Computed values

Crystal	Space group	Method	Volume [Å³ per atom]	measured
ScTaN2O	Pmc21	AM05	11.9	-
CaPtN	P42/mmc	r2SCAN+SOC	16.8	-
Sr2AgSn	C2	r2SCAN+D3(BJ)-ATM	32.6	-
CaFeO2	C2/m	r2SCAN	11.9	CaFeO2 (P4/mmm): volume 12.69 Å³/atom (diffraction)